Calculated properties

At the LDA level, a neutral Zn vacancy (V_{Zn}) in spinel ZnGa2O4 (28-atom host supercell) shows a net spin moment of the cell of 2 μB and a largest spin moment on one atom of 0.408 μB.

At the PBE level, ordered NiGe0.5Si0.5 (P2_1) shows a density of states within about 0.2 eV of the Fermi level of 0.371 states/eV per atom.

According to PBEsol, Hg substituting for Al (next to 6 Al and 8 Ru) in Ru2Al3 (I4/mmm) (1 in 15) has a substitution energy of 2.75 eV.

According to PET-MAD-S 1.6 (machine-learned potential), a neutral Sn vacancy (V_{Sn}) in Ag3Cu3AlSn (Pm) (32-atom cell, chemical potentials of the pure elements) has a formation energy of 1.12 eV.

At the PBE level, HfNbVTiO8 (Pmmm) shows a density of states within about 0.4 eV of the Fermi level of 0.381 states/eV per atom, a spin polarisation near the Fermi level of 70.23 % and a largest spin moment on one atom of 1.188 μB.

As measured, LiAg3O2 (Ibam) has a volume of 14.10 Å³/atom (diffraction). According to PBE, LiAg3O2 (R-3m) has a volume of 16.7 Å³ per atom.

According to MACE-MPA-0 (machine-learned potential), In2Al2P3As (Pmm2) has a formation energy of -0.40 eV per atom.

According to PBE, Nb (Im-3m) has a density of states within about 0.2 eV of the Fermi level of 1.473 states/eV per atom and a mean Fermi velocity of 5.745 10⁵ m/s.

As measured, bulk Ga2O3 (α, corundum, R-3c) has a band gap of 5.1 eV. According to HSE06@PBE, the (0001) α-Ga2O3 surface (R-3c) (6.8 Å thick layer) has a calculated band gap of 4.52 eV.

According to optB88-vdW, the (010) Ge5SSe2Te2 surface (Cm) (6.0 Å thick layer) (remark: doubtful: the cell's symmetry or starting geometry may have kept it from a lower structure) has an ionization energy of 5.02 eV.

At the r²SCAN level, a thin film exposing the (10-10) face of RuAl2 (~15 Å thick ({211} of the parent cubic lattice)) shows a work function of 4.33 eV.

According to PET-OMat-S (machine-learned potential), neutral interstitial N (N_{i}) in CaF2-type CoSi2 (24-site supercell, μ_Co at the Co-rich limit) has a formation energy of 1.78 eV.